Computed values

| Compound | Symmetry | System | Functional | Remark | Result | measured |
|---|---|---|---|---|---|---|
| NbMo₂S₃Se₃ | P3m1 | (0001) in-plane biaxial strain of +1.5% | PBE+D3(BJ) | - | average DOS within approximately ±0.2 eV of the Fermi level 0.295 states/eV per atom | - |
| InAl2N2As | I-4m2 | - | PBE+D3 | - | average DOS within approximately ±0.2 eV of the Fermi level 0.166 states/eV per atom | - |
| beta-Zr | Im-3m | - | PBEsol+SOC | - | average DOS within approximately ±0.2 eV of the Fermi level 1.666 states/eV per atom; mean magnitude of the group velocity on the Fermi surface 4.264 10⁵ m/s | - |
| fluorite-type CoSi2 | Fm-3m | - | revPBE | - | average DOS within approximately ±0.2 eV of the Fermi level 0.359 states/eV per atom; mean magnitude of the group velocity on the Fermi surface 7.239 10⁵ m/s | - |
| B20 MnSi | - | +1.6% uniaxial deformation along [111], cell otherwise fixed | PBEsol | - | average DOS within approximately ±0.2 eV of the Fermi level 0.666 states/eV per atom; spin polarization around the Fermi energy -42.92 %; maximum local spin moment 1.022 μ_B; total energy per atom referenced to zero strain 3.398 meV/atom; uniaxial stress σ (positive in tension) 6.518 GPa | unstrained MnSi (cubic B20, P213): ordered moment 0.4 μB (for Mn, 0 K) |
| face-centered cubic Ru | - | - | PBE | - | average DOS within approximately ±0.2 eV of the Fermi level 1.050 states/eV per atom; mean magnitude of the group velocity on the Fermi surface 6.962 10⁵ m/s; G_VRH 191.4 GPa; E_Hill 478.6 GPa; C11 488.2 GPa; C12 235.0 GPa | Ru (P63/mmc): shear modulus 191.1 GPa (single crystal, Hill average of measured single-crystal constants), Young's modulus 430 GPa |
| ordered Hf₀.₆Zr₀.₄N | C2/m | (001) in-plane biaxial strain of +3% | PBEsol | - | average DOS within approximately ±0.2 eV of the Fermi level 0.336 states/eV per atom | - |
| AlCu | Cmmm | - | PBEsol | - | average DOS within approximately ±0.2 eV of the Fermi level 0.265 states/eV per atom; mean magnitude of the group velocity on the Fermi surface 8.521 10⁵ m/s | - |
| ordered Cd₀.₈Zn₀.₂O | I4/m | - | PBEsol | doubtful | average DOS within approximately ±0.2 eV of the Fermi level 0.043 states/eV per atom | - |
| Ti₂WRu₃ | Cmmm | uniaxial strain ε = -1% along [100] | PBE | - | average DOS within approximately ±0.2 eV of the Fermi level 1.014 states/eV per atom; total energy per atom referenced to zero strain 1.161 meV/atom; uniaxial stress σ (positive in tension) -2.137 GPa | - |
| Si₇C₃ | R3m | (0001) in-plane biaxial strain of -1.5% | PBE | - | average DOS within approximately ±0.2 eV of the Fermi level 0.236 states/eV per atom; direction-averaged in-plane stress σ_ip (positive for tension) -2.782 GPa | - |
| ZnGeNAs | P3m1 | at p = 7.5 GPa | PBEsol | - | average DOS within approximately ±0.2 eV of the Fermi level 0.477 states/eV per atom | - |
| TlAuP₂ | R3m | - | PBE+D4 | - | average DOS within approximately ±0.2 eV of the Fermi level 0.618 states/eV per atom; mean magnitude of the group velocity on the Fermi surface 5.823 10⁵ m/s | - |
| HfVNbN3 | Imm2 | at 16 GPa | PBEsol | - | average DOS within approximately ±0.2 eV of the Fermi level 0.441 states/eV per atom | - |
| MgSnO₂ | R-3m | keeping the MgZnO₂ lattice | WC | - | average DOS within approximately ±0.2 eV of the Fermi level 0.127 states/eV per atom | - |
| Pt₂Al₃ | P-3m1 | at p = 16 GPa | LDA | - | average DOS within approximately ±0.2 eV of the Fermi level 0.165 states/eV per atom | - |
| InSn | P6₃/mmc | +1% (11-20) biaxial strain, out-of-plane dimension fixed | PBE+D3 | doubtful | average DOS within approximately ±0.2 eV of the Fermi level 0.557 states/eV per atom; mean magnitude of the group velocity on the Fermi surface 10.71 10⁵ m/s | - |
| Al₃GaN₂As₂ | Fmm2 | - | PBE | - | average DOS within approximately ±0.2 eV of the Fermi level 0.154 states/eV per atom | - |
| NiCuIn | P3m1 | - | PBE | - | average DOS within approximately ±0.2 eV of the Fermi level 0.503 states/eV per atom; mean magnitude of the group velocity on the Fermi surface 5.826 10⁵ m/s | - |
| Y4Pd4SiBi | P4/m | - | WC | - | average DOS within approximately ±0.2 eV of the Fermi level 0.596 states/eV per atom | - |
| TiW2ZrSi4 | Pmm2 | on the lattice of TiW2NbSi4 | PBE | - | average DOS within approximately ±0.2 eV of the Fermi level 0.454 states/eV per atom | - |
| L11 NiCu | - | - | AM05 | - | average DOS within approximately ±0.2 eV of the Fermi level 0.862 states/eV per atom; mean magnitude of the group velocity on the Fermi surface 3.465 10⁵ m/s | - |
| NbWCo6 | P-6m2 | - | PBE | - | average DOS within approximately ±0.2 eV of the Fermi level 0.950 states/eV per atom | - |
| NbMoSe4 | P-6m2 | -3.6% biaxial strain in the (0001) plane | LDA | - | average DOS within approximately ±0.2 eV of the Fermi level 0.546 states/eV per atom | - |